Simulation summary

| Compound | Space group | System | Method | Remark | Formation energy [eV per atom] | experiment |
|---|---|---|---|---|---|---|
| inverse Heusler Fe2CoGe | - | - | MACE-MPA-0 (machine-learned potential) | - | -0.13 | - |
| Hf2SiAsTe2 | P-4m2 | - | rVV10 | - | -0.63 | - |
| RuCo7Ni4 | P3m1 | - | r²SCAN-L | doubtful: it includes the strain energy of another functional's geometry | 0.06 | - |
| Sn2PbSi3C4Ge2 | P1 | - | MS2 | doubtful: it includes the strain energy of another functional's geometry | 0.64 | - |
| Ta2MoO6 | P42/mnm | - | PBEsol | - | -2.47 | - |
| Nb3PtS8 | P-3m1 | - | HSE06+D3(BJ) | - | -0.93 | - |
| RuNiSi | Pnma | - | PBEsol | - | -0.58 | - |
| Mg5ZrTa3 | Imm2 | - | PET-OMAD-S (machine-learned potential) | - | 0.18 | - |
| SrAl2H2 | P-3m1 | - | vdW-DF-C09 | doubtful: it includes the strain energy of another functional's geometry | -0.44 | - |
| Nb6NiCu | I4/mmm | - | SevenNet-l3i5 (machine-learned potential) | doubtful: it relaxed to a cell whose proportions differ from the given one's by over 8% | 0.01 | - |
| Pt6Al5In3Si | R3 | - | MS-B86bl | - | -0.76 | - |
| Ag7Cu | P4/mmm | - | HSE06 | doubtful: it includes the strain energy of another functional's geometry | 0.02 | - |
| Sr3CaPd2Ni2As8 | Cm | - | LDA | doubtful: it includes the strain energy of another functional's geometry | -0.78 | - |
| Sc2TiO5 | Cmcm | - | r²SCAN+D3(BJ) | - | -3.69 | - |
| Zr2PtGa2 | P4/mbm | - | PBEsol | - | -0.87 | - |
| TiNi8 | I4/mmm | - | PBEsol | - | -0.21 | - |
| AgCu4Zn5 | P4/mmm | - | optB88-vdW | doubtful: it includes the strain energy of another functional's geometry | -0.09 | - |
| V2MoSe6 | C2/m | nanosheet, 1 layer | rVV10 | - | -0.48 | - |
| Fe4Pt5Pd | P4/mmm | - | vdW-DF-cx | doubtful: it includes the strain energy of another functional's geometry | -0.19 | - |
| Pb2CN2Cl2 | C2/m | - | HSE06 | - | -0.49 | - |
| TiFe3Al2 | P4/mmm | - | OFR2 | doubtful: it includes the strain energy of another functional's geometry | -0.36 | - |
| Hf2B3C | Imm2 | - | PBEsol | - | -0.73 | - |
| Zr3Al2 | P42/mnm | - | PET-OMat-S (machine-learned potential) | - | -0.40 | formation enthalpy = -245 kJ/mol (tetragonal Al2Zr3 type (tP20), 298 K, solution calorimetry in liquid Al) |
| CdAlSbS | R3m | - | PET-OMat-S (machine-learned potential) | - | -0.44 | - |
| Na3VBr6 | C2 | - | PBEsol | - | -1.38 | - |
| YLuInSc3Pd6 | Imm2 | - | HSE06 | - | -1.00 | - |
| TiTaSi | P4/nmm | - | r²SCAN+SOC | doubtful: it includes the strain energy of another functional's geometry | -0.61 | - |
| La4Cu2O | I4/mmm | - | SevenNet-0 (machine-learned potential) | doubtful: it relaxed to a cell whose proportions differ from the given one's by over 8% | -0.84 | - |
| Sr2CdO3 | P-3m1 | - | HSE06 | - | -2.17 | - |
| Mo2RhNi | Pmmm | - | HSE06 | doubtful: it includes the strain energy of another functional's geometry | -0.03 | - |
| NbAsSe5 | P21/m | nanosheet, 1 layer | rev-vdW-DF2 | doubtful: it includes the strain energy of another functional's geometry | -0.34 | - |
| ZrCu2Zn | Fm-3m | - | MS1 | doubtful: it includes the strain energy of another functional's geometry | -0.28 | - |